Calculated properties

ZrSiS (space group P4/nmm)
functional: r²SCANh
remark: without LO-TO splitting
highest zone-center phonon: 344 cm-1
expt.: highest zone-centre phonon = 347 cm⁻¹ (tetragonal PbFCl-type, single crystal, 300 K, Raman spectroscopy)

cubic PbF2
functional: optB86b-vdW
remark: without LO-TO splitting
highest zone-center phonon: 249 cm-1
expt.: highest zone-centre phonon = 257 cm⁻¹ (300 K, Raman scattering)

scheelite-type BaMoO4 (space group I41/a)
functional: r²SCAN, harmonic
remark: without LO-TO splitting
highest zone-center phonon: 908 cm-1
expt.: highest zone-centre phonon = 892 cm⁻¹ (spontaneous Raman)

YbTe (space group Fm-3m)
functional: LAK
remark: without LO-TO splitting
highest zone-center phonon: 107 cm-1
expt.: zone-centre TO phonon = 98 cm⁻¹ (IR)